Calculated properties

KLuSe₂ in P3̄m1, -2% biaxial strain in the (10-10) plane by HSE06 => theoretical direct gap Eg,dir 3.445 eV
Pt5Li in P4/mmm by PET-OMat-S (machine-learned potential) => bulk modulus B 120 GPa
TiSi₂C₃ in Imm2 by PBEsol (remark: doubtful) => mh* (harmonic average over directions) 1.446 m₀
Cu₂HgSnSeSTe₂ in P1 by PET-OMAD-S (machine-learned potential) => volume 26 Å^3/atom
Hf₂AuC in R3m, on the lattice of Nb2AuC by PBEsol => ab-plane ρ × λ 7.130 10⁻¹⁶ Ω m², ρ0λ along c 20.73 10⁻¹⁶ Ω m²
CdZn3Se2Te2 in R3m, +2.25% uniaxial strain along [11-20] by PET-OMat-S (machine-learned potential) => E(ε) − E(0) 2.273 meV per atom, axial stress under uniaxial loading (tensile positive) 1.154 GPa
Y₂ScRh₃Ni₃In₃ in Imm2, +0.5% biaxial strain in the (010) plane by PBEsol => volume 17 Å^3/atom
BSi₂As in I4̄2d by optB86b-vdW => softest optical mode frequency at q = 0 (negative if unstable) 145.1 cm⁻¹
Sn₃Ge₃S₂Se₂Te₂ in Cm by HSE06 (remark: doubtful: it relaxed to a cell whose proportions differ from the given one's by over 8%) => mh* (harmonic average over directions) 0.801 m₀, mixing enthalpy with respect to Cm Ge₃SSeTe and Cm Sn₃SSeTe 8.831 meV per atom
RbBrF₂ in P6₃/mmc by revTPSS => electron effective mass m* 1.16 m₀
K2NiF4-type rubidium tetrafluorozincate by AM05 => softest optical mode frequency at q = 0 (negative if unstable) 74.27 cm⁻¹
BaLaHf2O5 in P4/mmm by r2SCAN (remark: doubtful) => electron-phonon coupling constant λ 0.409
HfSi₂GeO₈ in Cmm2 by DSH => theoretical direct gap Eg,dir 6.145 eV
Y₂CoRu₃P₄ in C222, +2% biaxial strain in the (001) plane by vdW-DF3-opt2 => density of states within about 0.2 eV of the Fermi energy 0.566 states/eV per atom
Ta₃Nb₅ in P4/mmm by HSE06 (remark: doubtful: the k-mesh, or the interpolation on it, may be too coarse) => density of states within about 0.2 eV of the Fermi energy 1.144 states/eV per atom
NaLuPo₂ in R3̄m, +0.8% uniaxial strain along [11-20] by PBEsol => E(ε) − E(0) 0.314 meV per atom, axial stress under uniaxial loading (tensile positive) 0.396 GPa
Cu₂Bi₂O₂SSe in P4mm by rVV10 => theoretical band-gap energy 0.4 eV; vs expt.: BiCuOS0.5Se0.5 (alloy, P4/nmm): band gap = 0.89 eV (infrared diffuse reflectance)
NiFeS₂ in P4̄m2 by r²SCAN+rVV10 (remark: doubtful) => volume 17 Å^3/atom
LiLaTe₂ in R3̄m by r2SCAN => electron effective mass m* 0.44 m₀
antiperovskite La₃AlC by HSE06 => softest optical mode frequency at q = 0 (negative if unstable) -309.6 cm⁻¹
dihafnium sulfide in P6₃/mmc by SevenNet-l3i5 (machine-learned potential) => softest optical mode frequency at q = 0 (negative if unstable) 50.05 cm⁻¹
La4Pd3O8 in I4/mmm, +1.6% biaxial strain in the (001) plane by HSE06 => volume 15 Å^3/atom
V₅Mo₂ in R3̄m by PET-OMat-S (machine-learned potential) => Voigt–Reuss–Hill shear modulus 29.52 GPa, Hill-averaged Young's modulus 84.25 GPa, elastic tensor component C11 231.5 GPa, elastic tensor component C12 164.6 GPa, elastic tensor component C13 180.2 GPa, elastic tensor component C33 224.6 GPa
AuNO₂F₆ in P2/m by B3LYP => theoretical band-gap energy 4.3 eV